Calculated properties

CsCl-type LiPd (space group Pm-3m), +2% biaxial strain in the (111) plane | MS-B86bl | computed band gap: 0.0 eV
Sn2Si3Ge3 (space group Cm, No. 8) | DFT (PBEsol) | energy of formation: 0.1 eV per atom
WNi3In2 (space group P4/mmm, No. 123), constrained to the WNi3Mg2 lattice | DFT (PBEsol) (remark: without LO-TO splitting) | top optical phonon: 255 cm⁻¹
In2Al2AsSb3 (space group P-4m2) | hybrid DFT (HSE06) | computed band gap: 0.9 eV
Ti2FeIr2CuGa2 (space group P-4m2) | MACE-MPA-0 (machine-learned potential) | lowest optical phonon at the zone centre (negative if imaginary): 70.85 cm⁻¹
half-Heusler TiIrSb | PET-OMAD-S (machine-learned potential) | lowest optical phonon at the zone centre (negative if imaginary): 181.1 cm⁻¹ | mean lattice thermal conductivity at 300 K: 17.25 W/(m K) | mean lattice thermal conductivity at 300 K with a single isotope of each element: 17.50 W/(m K)
LiCu2BiS4 (space group I-42m, No. 121), (001)-plane biaxial strain: -0.75% | r2SCAN+SOC | density of states within about 0.2 eV of the Fermi level: 0.425 states/eV per atom | energy relative to the unstrained cell: 0.511 meV/atom | mean in-plane stress, positive in tension: -0.407 GPa
InAl3P4 (space group Pmm2, No. 25) | DFT (PBEsol) (remark: without LO-TO splitting) | top optical phonon: 438 cm⁻¹
Sn3C (space group P63mc, No. 186) | DFT (PBEsol) | volume: 23 Å³ per atom
TiIr2In (space group P4/mmm, No. 123), constrained to the ScIr2In lattice | DFT (r2SCAN) | computed band gap: 0.0 eV
CsNaS (space group P42/mmc, No. 131) | GAM (remark: without LO-TO splitting) | top optical phonon: 193 cm⁻¹
Sc2TeS (space group R3m, No. 160) | DFT (LDA) (remark: doubtful: the average over energy may be far from the value at the Fermi level itself, and can even change the other way) | density of states within about 0.2 eV of the Fermi level: 0.202 states/eV per atom
TaGeSi (space group C2/c, No. 15) | PET-OMat-S (machine-learned potential) | energy of formation: -0.3 eV per atom
Ta2AlC (space group R3m, No. 160), constrained to the Ta2InC lattice | DFT (r2SCAN) | mean distance to the nearest neighbour: 2.398 Å | mean distance from the Al site to its 12 nearest neighbours: 3.055 Å
Mo3Rh2Co (space group P-6m2, No. 187), at p = 4 GPa | DFT (r2SCAN) | volume: 14 Å³ per atom
TiNiSi (space group P4/nmm, No. 129), constrained to the ZrNiSi lattice | HISS+SOC | computed band gap: 0.0 eV
Y2S (space group P4/nmm), on the lattice of Sc2S | hybrid DFT (HSE06) | density of states within about 0.2 eV of the Fermi level: 0.365 states/eV per atom
BaSr3Ge2Se8 (space group Pm, No. 6) | DFT (r2SCAN) | mean distance from Ba to its 11 nearest neighbours: 3.531 Å | mean distance from Sr to its 11 nearest neighbours: 3.513 Å
BaLa2Ag3 (space group P4/mmm, No. 123) | DFT (PBEsol) | energy of formation: -0.2 eV per atom
TaC (tantalum(IV) carbide) (space group P-62m, No. 189), constrained to the TaN lattice | DFT (PBEsol) | density of states within about 0.2 eV of the Fermi level: 0.662 states/eV per atom
Ag5Sn (space group P-62m, No. 189), (0001)-plane biaxial strain: -2% | DFT (r2SCAN) | lattice constant a: 5.005 Å | lattice constant c: 4.918 Å | density: 10.24 g/cm³ | mean distance to the nearest neighbour: 2.884 Å | shortest distance from Ag to its first shell of neighbours: 2.878 Å | longest distance from Ag to its first shell of neighbours: 2.979 Å
CaLa2Co2 (space group P2/m) | DFT (PBEsol) | volume: 25 Å³ per atom
K2TlInI4 (space group P2/m, No. 10) | DFT (PBEsol) | mean electron mass: 0.39 electron masses
SiO2 (silicon(IV) oxide) (space group Cc, No. 9) | DFT (r2SCAN) | volume: 15 Å³ per atom [experiment: volume 14.74 Å³/atom (diffraction)]